DFT results

Q: What does GGA-PBEsol give for corundum-type vanadium trioxide (remark: doubtful)?
A: The volume is 9.4 A^3/atom.
Experimentally, it has a volume of 9.88 Å³/atom (diffraction).

Task: estimate the MACE-MPA-0 (machine-learned potential) result for NiY6SiGe (space group P-6).
Answer: volume 24.8 A^3/atom

Task: estimate the HSE06 result for Cs2AsPS6 (space group Imm2).
Answer: volume 33.7 A^3/atom

Task: estimate the SevenNet-0 (machine-learned potential) result for AlPt3Mg2 (space group Cmmm).
Answer: volume 15.6 A^3/atom

Q: What does r²SCAN give for Cd3Zn2MgS2Se4 (space group Cm)?
A: The volume is 25.1 A^3/atom.

Q: What does PET-OMAD-S (machine-learned potential) give for PdSrSi3 (space group I4mm)?
A: The volume is 18.2 A^3/atom.

Task: estimate the rVV10 result for Zr4TeS7 (space group Cm).
Answer: volume 24.6 A^3/atom

Q: What does GGA-PBEsol give for In5S7 (space group C2/m)?
A: The volume is 22.1 A^3/atom.

Task: estimate the HSE06 result for AlKSe2 (space group C2/c).
Answer: volume 31.0 A^3/atom

Task: estimate the r²SCAN+rVV10 result for PbGeSn2Se3Te (space group Amm2).
Answer: volume 27.5 A^3/atom

Q: What does SevenNet-l3i5 (machine-learned potential) give for RuMo3CN (space group C2)?
A: The volume is 12.3 A^3/atom.

Q: What does HSE06 give for Pt2Fe2NiSi2 (space group Cm)?
A: The volume is 13.2 A^3/atom.

Q: What does r²SCAN give for W3TiN4 (space group Imm2)?
A: The volume is 10.0 A^3/atom.

Q: What does GGA-PBEsol give for Pd5Au2Zn2 (space group C2/m)?
A: The volume is 14.8 A^3/atom.

Q: What does GGA-PBEsol give for AlMg3Co6Si2 (space group Immm)?
A: The volume is 11.5 A^3/atom.

Q: What does PET-OMat-S (machine-learned potential) give for In4Cu2Ag (space group Fmm2) (remark: doubtful: it relaxed to a cell whose proportions differ from the given one's by over 8%)?
A: The volume is 20.5 A^3/atom.